DFT results

At the PBE level, trinickel silicide in Pm-3m ((111) plane strained biaxially by +1.2%) (remark: without LO-TO splitting) shows a top optical phonon of 340 cm⁻¹.

At the PBE level, Ca2ZnN2 in I4/mmm ((001) plane strained biaxially by +2.4%) (remark: doubtful) shows a mean electron mass of 0.36 electron masses.

According to PBE, Cu2InAlSe4 in P-3m1 has a lowest optical phonon at the zone centre (negative if imaginary) of 11.16 cm⁻¹.

According to PET-OMAD-S (machine-learned potential), Ba4PbSn5O15 in P4/mmm has a volume of 13.9 Å³ per atom.

At the PBE+D4 level, 3C-SiC in F-43m (+1.2% shear strain between [001] and [110]) shows a hole mass (harmonic mean over directions) of 0.528 m_e, an energy relative to the unstrained cell of 1.177 meV/atom and a shear stress of 3.050 GPa. Experiment gives unstrained SiC (3C, F-43m) a hole mass of 0.45 m_e.

According to PBEsol, AuReO4 in I41/a (remark: doubtful: the cell is unstable against strain in DFT) has an elastic constant C11 of 58.14 GPa, an elastic constant C12 of 26.83 GPa, an elastic constant C13 of 50.49 GPa, an elastic constant C33 of 91.54 GPa and an elastic constant C44 of -21.39 GPa.

At the PBE level, Ba2SnTiO6 in Pmm2 shows a lattice constant a of 4.098 Å, a lattice constant b of 8.140 Å, a lattice constant c of 4.179 Å, a density of 6.399 g/cm³ and a mean distance to the nearest neighbour of 2.147 Å.

At the PET-MAD-S 1.6 (machine-learned potential) level, W3MoO12 in Amm2 (uniaxially strained by -2% along [100]) shows an energy relative to the unstrained cell of 3.574 meV/atom and a uniaxial stress, positive in tension of -4.162 GPa.

At the r2SCAN level, Zr2FeCo3 in R-3m shows a net moment of 0.83 μB per atom.

According to CHGNet 0.3.0 (machine-learned potential), Nb6AsP5 in C2 (+3% strain along the [100] axis, no transverse cell relaxation) has an energy relative to the unstrained cell of 11.43 meV/atom and a uniaxial stress, positive in tension of 6.827 GPa.

At the r2SCAN level, YScAlN3 in P3m1 shows a hole mass (harmonic mean over directions) of 0.436 m_e, a shear modulus (Hill average) of 120.3 GPa, a Young's modulus (Hill average) of 301.8 GPa, an elastic constant C11 of 374.0 GPa and an elastic constant C12 of 137.6 GPa.

According to HSE03, Sc2MnGeTe5 in P3m1 has a net moment of 0.56 μB per atom.

At the rigid-ion Morse (force field) level, lithium metasilicate in Cmc21 ((100) plane strained biaxially by -1.6%) shows a volume of 9.8 Å³ per atom. In experiments on unstrained Li2SiO3 (Cmc21), the volume is 9.83 Å³/atom (298 K, diffraction).

At the PBE+U level, Ag4VOsO6 in C2 shows an energy of formation of -1.06 eV per atom.

According to HSEsol, a freestanding sheet of BiSb3Te6 (biaxially strained in plane by +3%) has a calculated band gap of 0.76 eV.

At the GW (G₀W₀@PBE) level, SiH in P-3m1 ((0001) plane strained biaxially by -2%) shows a calculated smallest direct gap of 3.406 eV.

At the PBEsol level, In2GaAl2P5 in Imm2 (remark: doubtful) shows a mean electron mass of 0.38 electron masses.

According to PET-OMat-S (machine-learned potential), Au3Ag2Cu2Al2 in P3m1 (P = 6 GPa) has a volume of 15.2 Å³ per atom.

At the GW (G₀W₀@PBE) level, ZrHfO4 in Cmmm (on the lattice of ZrGeO4) shows a calculated band gap of 5.73 eV.

At the LDA level, Mo2SeTe3 in P3m1 (uniaxially strained by -2% along [0001]) shows a volume of 22.2 Å³ per atom.

At the PET-OMat-S (machine-learned potential) level, LiCaAlP2 in Pmmm shows an energy of formation of -0.31 eV per atom.

According to r2SCAN, W3Ni in Pm-3m has an energy of formation of 0.23 eV per atom.

At the LDA level, GeSi3 in Pmn21 shows a lowest optical phonon at the zone centre (negative if imaginary) of 93.96 cm⁻¹.

At the PBE+U level, CaGdPt2B2 in Pmc21 shows an energy of formation of -0.59 eV per atom.

According to r2SCAN, In3Al3AsSb5 in Pmm2 has a longest distance from Sb to its first shell of neighbours of 2.808 Å.

According to PBEsol, InAlB2Sb4 in Cm ((001) plane strained biaxially by -3%) has a longest distance from Sb to its first shell of neighbours of 2.672 Å and a strain normal to the (001) plane of 2.724 %.

At the PBEsol level, In2Al3NP4 in R3m shows a density of 3.689 g/cm³, a mean distance to the nearest neighbour of 2.280 Å, a lattice constant a of 3.838 Å, a lattice constant c of 47.48 Å and a mean distance from the P site to its 4 nearest neighbours of 2.415 Å.

According to HSE03, SbTaO4 in Cmmm has a calculated band gap of 1.56 eV. In experiments on SbTaO4 (phase not stated), the band gap is 3.7 eV (powder).

At the PBEsol level, InB5P2Sb4 in P3m1 shows a volume of 17.9 Å³ per atom.

At the PBE level, fcc yttrium in Fm-3m shows a calculated band gap of 0.00 eV. When Y (α, P63/mmc) is measured, the band gap is 0 eV (a metal, no gap).

At the PBEsol level, SrPbTi2O6 in P4/mmm (+0.75% biaxial strain in the (001) plane) (remark: without LO-TO splitting) shows a top optical phonon of 734 cm⁻¹.

According to PBE, SrNi2Si4 in Fddd has a net moment of 0.00 μB per atom.